Computed values

PBEsol run on CrCuSeTe in P3m1, +1.6% [0001] uniaxial strain finished: average DOS within approximately ±0.2 eV of the Fermi level = 0.273 states/eV per atom, mean carrier speed at the Fermi energy = 3.235 10⁵ m/s, DOS spin polarization near EF = 69.89 %, largest on-site spin moment = 2.928 Bohr magnetons, elastic strain energy = 0.722 meV per atom
PBE run on Ni2Sc2Sn in P4/mbm, +0.75% [001] uniaxial strain finished: average DOS within approximately ±0.2 eV of the Fermi level = 0.717 states/eV per atom, elastic strain energy = 0.239 meV per atom, σ_uniaxial (tensile > 0) = 0.574 GPa
PBEsol run on C3Hf2Ta in P-3m1 finished: average DOS within approximately ±0.2 eV of the Fermi level = 0.231 states/eV per atom, orientationally averaged unscreened plasma frequency = 5.164 eV, Drude ħω_p (ab-plane component) = 5.182 eV, unscreened plasma frequency along c = 5.128 eV, product of resistivity and electron mean free path, averaged over directions = 13.49 10⁻¹⁶ Ω m², resistivity–mean free path product in the basal plane = 13.37 10⁻¹⁶ Ω m²
r2SCAN run on CuO4Sn2Zn in P4mm finished: average DOS within approximately ±0.2 eV of the Fermi level = 0.210 states/eV per atom
LAK run on Pb2Si in Imm2, +1.5% uniaxial strain along [100] finished: average DOS within approximately ±0.2 eV of the Fermi level = 0.194 states/eV per atom, elastic strain energy = 0.766 meV per atom, σ_uniaxial (tensile > 0) = 0.546 GPa
PBE run on Nb2CN in R-3m finished: average DOS within approximately ±0.2 eV of the Fermi level = 0.314 states/eV per atom, mean carrier speed at the Fermi energy = 7.241 10⁵ m/s
PBEsol run on In2STe in R-3m, P = 2 GPa finished: average DOS within approximately ±0.2 eV of the Fermi level = 0.447 states/eV per atom, mean carrier speed at the Fermi energy = 7.826 10⁵ m/s
PBEsol run on L10 FePt, P = 10 GPa finished: average DOS within approximately ±0.2 eV of the Fermi level = 0.614 states/eV per atom, mean carrier speed at the Fermi energy = 5.220 10⁵ m/s, DOS spin polarization near EF = -31.33 %, largest on-site spin moment = 2.833 Bohr magnetons [observed: FePt (P4/mmm): ordered moment 2.8 μB (for Fe, by neutron diffraction, on a bulk sample)]